## C2 Ni1 Y1 in No. 38
DFT-r2SCAN results
cell parameter a: 3.613 Å
b-axis length: 4.484 Å
c: 5.979 Å
experiment: a = 3.573, b = 4.508, c = 6.035 Å (orthorhombic CeNiC2-type, Amm2 setting, powder XRD, on the paper's own axes)

## cubic perovskite KMnF3
DFT-r2SCAN results
cell parameter a: 4.186 Å
experiment: a = 4.19 Å

## ilmenite FeTiO3
BLYP results
cell parameter a: 5.128 Å
c: 14.277 Å
experiment: a = 5.08, c = 14.04 Å

## type-II clathrate Na3Si17
BLYP results
cell parameter a: 14.989 Å
experiment: a = 14.717 Å (single crystal, X-ray diffraction from)

## KBiSe2 in R-3m
vdW-DF-cx results
cell parameter a: 4.248 Å
c: 22.964 Å
experiment: a = 4.264, c = 23.029 Å (298 K, diffraction)

## Gd1 S3 Sc1 in No. 62
r2SCAN+D4 results
cell parameter a: 7.042 Å
b-axis length: 9.482 Å
c: 6.389 Å
experiment: a = 7.036, b = 9.457, c = 6.383 Å (diffraction, on the paper's own axes)

## eulytine (Bi4Si3O12)
r2SCAN+D3 results
cell parameter a: 10.253 Å
experiment: a = 10.3 Å (eulytite, neutron diffraction)

## monoclinic CrCl3
DFT-r2SCAN results
cell parameter a: 6.009 Å
b-axis length: 10.405 Å
c: 6.315 Å
β: 107.79 degrees
experiment: a = 5.958, b = 10.333, c = 6.11 Å (powder X-ray diffraction with Si standard, on the paper's own axes)

## Ge1 Te4 Zr1 in No. 36
vdW-DF3-opt2 results
cell parameter a: 3.992 Å
b-axis length: 15.976 Å
c: 11.036 Å
experiment: a = 3.979, b = 15.93, c = 10.996 Å (150 K, diffraction, on the paper's own axes)

## rhombohedral B4C in No. 166
DFT-PBE results
cell parameter a: 5.643 Å
c: 12.109 Å
experiment: a = 5.6, c = 12.12 Å

## tetragonal scheelite BiVO4
MS2 results
cell parameter a: 5.113 Å
c: 11.597 Å
experiment: a = 5.147, c = 11.722 Å (tetragonal scheelite type)

## Al2 Li3 in No. 166
rev-vdW-DF2 results
cell parameter a: 4.451 Å
c: 14.015 Å
experiment: a = 4.482, c = 14.18 Å (powder X-ray diffraction)

## delafossite CuInO2
r2SCAN0 results
cell parameter a: 3.283 Å
c: 17.264 Å
experiment: a = 3.29, c = 17.39 Å (3-layer polytype, powder)

## MgZn2-type ScFe2
RPBE results
cell parameter a: 4.984 Å
c: 8.159 Å
experiment: a = 4.953, c = 8.093 Å (C14 MgZn2 type, polycrystal, X-ray diffraction)

## wurtzite CdS in P63mc
LAK results
cell parameter a: 4.224 Å
c: 6.859 Å
experiment: a = 4.16, c = 6.76 Å (wurtzite, 300 K)

## Ho1 O4 V1 in No. 141
r2SCAN0 results
cell parameter a: 7.050 Å
c: 6.220 Å
experiment: a = 7.122, c = 6.289 Å (tetragonal zircon type, 300 K, powder XRD)

## phenacite-type Li2MoO4
HSEsol results
cell parameter a: 14.224 Å
c: 9.481 Å
experiment: a = 14.338, c = 9.588 Å

## M-type hexaferrite BaFe12O19
r2SCAN+D3 results
remark: D3 may have made this false
cell parameter a: 5.860 Å
c: 23.050 Å
experiment: a = 5.888, c = 23.22 Å (magnetoplumbite)

## Rh1 Sn2 in No. 140
DFT-r2SCAN results
cell parameter a: 6.436 Å
c: 5.724 Å
experiment: a = 6.398, c = 5.643 Å (CuAl2 type (C16), high-temperature modification, X-ray diffraction)

## chalcopyrite AgAlSe2 in I-42d
RPBE results
cell parameter a: 6.126 Å
c: 11.204 Å
experiment: a = 5.96, c = 10.76 Å (chalcopyrite, 298 K)

## Dy4 Ga1 S9 Sb1 in No. 41
PBE0 results
cell parameter a: 13.464 Å
b-axis length: 13.819 Å
c: 14.101 Å
experiment: a = 13.476, b = 13.81, c = 14.011 Å (293 K, diffraction, on the paper's own axes)

## Cd2 Eu1 P2 in No. 164
LAK results
cell parameter a: 4.402 Å
c: 7.247 Å
experiment: a = 4.325, c = 7.177 Å (trigonal CaAl2Si2-type, 298 K, XRD)

## wurtzite CuH
revPBE results
cell parameter a: 2.885 Å
c: 4.613 Å
experiment: a = 2.9, c = 4.62 Å (wurtzite (B4))

## Al1 O3 Sm1 in No. 62
r2SCAN+D3 results
cell parameter a: 5.268 Å
b-axis length: 7.443 Å
c: 5.271 Å
experiment: a = 5.29, b = 7.474, c = 5.291 Å (diffraction, on the paper's own axes)

## alpha-SnO in P4/nmm
RPBE results
cell parameter a: 3.911 Å
c: 5.768 Å
experiment: a = 3.77 Å (tetragonal)

## AlB2-type CrB2 in P6/mmm
DFT (LDA) results
cell parameter a: 2.952 Å
c: 2.850 Å
experiment: a = 2.969, c = 3.066 Å (θ, AlB2 type)

## Ba2 O4 Ti1 in No. 14
DFT-HSE06 results
cell parameter a: 6.162 Å
b-axis length: 7.677 Å
c: 11.869 Å
β: 117.38 degrees

## natrotantite (Na2Ta4O11)
optB86b-vdW results
cell parameter a: 6.224 Å
c: 36.823 Å
experiment: a = 6.198, c = 36.56 Å (293 K, diffraction)

## CuN3 in I41/a
AM05 results
remark: it relaxed far from the starting structure
cell parameter a: 16.452 Å
c: 5.813 Å
experiment: a = 8.653, c = 5.594 Å

## skutterudite IrAs3
DFT-r2SCAN results
cell parameter a: 8.516 Å
experiment: a = 8.469 Å (skutterudite, 298 K)

## CaB6 in Pm-3m
r2SCAN+rVV10 results
cell parameter a: 4.131 Å
experiment: a = 4.15 Å (CaB6 type (D21))

## marcasite RuP2
BLYP results
cell parameter a: 5.199 Å
b-axis length: 6.016 Å
c: 2.991 Å
experiment: a = 5.117, b = 5.891, c = 2.871 Å (diffraction, on the paper's own axes)